| compound | space group | case | experimental value | method | remark | highest zone-center phonon [cm⁻¹] |
|---|---|---|---|---|---|---|
| Ba2BiTaO6 | R-3 | pressurized to 10 GPa | - | GGA-PBEsol | without LO-TO splitting | 816 |
| Lu2C3N6 | R-3c | +0.8% uniaxial deformation along [1-100] | unstrained Lu2C3N6 (R-3c): highest zone-centre phonon 2080 cm⁻¹ (infrared) | GGA-PBEsol | without LO-TO splitting | 2244 |
| ZrMo2CN2 | I4mm | - | - | GGA-PBEsol | without LO-TO splitting | 706 |
| ordered HgGa0.5Al0.5 | C2/m | - | - | HSE03 | without LO-TO splitting | 224 |